Computed values

* Ni5Co (No. 65): DFT-PBEsol cell volume per atom 10 A^3/atom
* MgB2O4 (No. 87): DFT-HSE06 cell volume per atom 10 A^3/atom
* W2Ru5Ni (Amm2), -2% biaxial strain in the (001) plane: PET-MAD-S 1.6 (machine-learned potential) cell volume per atom 13 A^3/atom
* MoCu2Cl6 (No. 148): rev-vdW-DF2 cell volume per atom 22 A^3/atom
* Cr2Sc2Sr3As2O5 (No. 139): DFT-PBEsol cell volume per atom 16 A^3/atom
* AlPt2Mg (No. 123), ε_[001] = +0.5%, uniaxial: MS0 cell volume per atom 15 A^3/atom
* Al3In3As4P2 (No. 8): DFT-PBEsol cell volume per atom 24 A^3/atom
* Bi2Se3 (No. 159): MACE-MPA-0+D3(BJ) (machine-learned potential) cell volume per atom 29 A^3/atom [expt.: Bi2Se3 (R-3m): volume 28.38 Å³/atom (diffraction)]
* Fe2Cu2Sr3O5S2 (No. 139), -1% (001) biaxial strain: DFT-PBEsol cell volume per atom 14 A^3/atom
* C7H3F2N (No. 11), pressure: 2 GPa: HSE06+D3(BJ) cell volume per atom 10 A^3/atom [expt.: C7H3F2N (P21/m) at ambient pressure: volume 11.80 Å³/atom (172 K, diffraction)]
* 1T-PtS2: rVV10 cell volume per atom 19 A^3/atom [expt.: volume 18.26 Å³/atom (diffraction)]
* HgYCsSe3 (No. 63), ε_[010] = +1.5%, uniaxial: DFT-HSE06 cell volume per atom 33 A^3/atom [expt.: unstrained HgYCsSe3 (Cmcm): volume 30.65 Å³/atom (153 K, diffraction)]
* Co5Mo (No. 65), +3% (100) biaxial strain: DFT-r2SCAN cell volume per atom 12 A^3/atom
* UGe3 (No. 221): DFT-r2SCAN cell volume per atom 18 A^3/atom [expt.: volume 18.60 Å³/atom (diffraction)]
* ordered Hf0.5Zr0.5Fe2 (No. 216), ε_[001] = +1%, uniaxial: PET-OMat-S (machine-learned potential) cell volume per atom 14 A^3/atom
* CSi5 (No. 155), +1% (0001) biaxial strain: N12 cell volume per atom 16 A^3/atom
* TaNb2VO10 (Cm), at 4 GPa: DFT-r2SCAN cell volume per atom 13 A^3/atom
* Cu2LuLaO6 (No. 155): DFT-PBEsol cell volume per atom 11 A^3/atom
* Ni2Pt5 (No. 139), ε_[110] = +0.5%, uniaxial: MACE-MPA-0 (machine-learned potential) cell volume per atom 14 A^3/atom
* ZnY2Si (No. 123): DFT-HSE06 cell volume per atom 22 A^3/atom
* ZrFeH (Pmma): DFT-PBEsol cell volume per atom 11 A^3/atom
* Li4H16As3PC4O12 (No. 1): r²SCAN+D3(BJ) cell volume per atom 10 A^3/atom
* Cu2Sr2SiGe3 (No. 38): DFT-PBEsol cell volume per atom 20 A^3/atom
* CuPd3Fe (No. 63): DFT-PBEsol cell volume per atom 13 A^3/atom
* BiAgBaS3 (No. 11): DFT-PBEsol cell volume per atom 25 A^3/atom
* CrTe5 (Cmmm): SevenNet-0 (machine-learned potential) cell volume per atom 31 A^3/atom
* CO2 (No. 225): r²SCAN+rVV10 cell volume per atom 7 A^3/atom [expt.: CO2 (Pa-3): volume 14.82 Å³/atom (150 K, diffraction)]
* PtPdMgGe2 (No. 119): DFT-PBEsol cell volume per atom 18 A^3/atom
* SnCu3 (No. 194): DFT-r2SCAN cell volume per atom 14 A^3/atom [expt.: SnCu3 (Cmcm): volume 14.29 Å³/atom (293 K, diffraction)]
* Mn12Ge5 (No. 155): DFT-PBEsol (remark: doubtful) cell volume per atom 12 A^3/atom
* Cu5HF4 (No. 166): DFT-PBEsol cell volume per atom 10 A^3/atom
* Ni3Pd2PtCo4 (No. 99), pressure: 5 GPa: EAM (force field) cell volume per atom 12 A^3/atom